rock-salt PbTe (space group Fm-3m) by WC -> volume 33.2 Å^3/atom [lab value: volume = 33.90 Å³/atom (diffraction)]
Na2Sb2TeSe3 (space group No. 6), (001) plane strained biaxially by -2% by GGA-PBEsol -> volume 26.1 Å^3/atom
Bi2InGaO6 (space group P-3m1) by LDA -> volume 14.3 Å^3/atom
Co2Ru2TiTa (space group No. 44), (010) plane strained biaxially by -3% by SevenNet-l3i5 (machine-learned potential) -> volume 13.5 Å^3/atom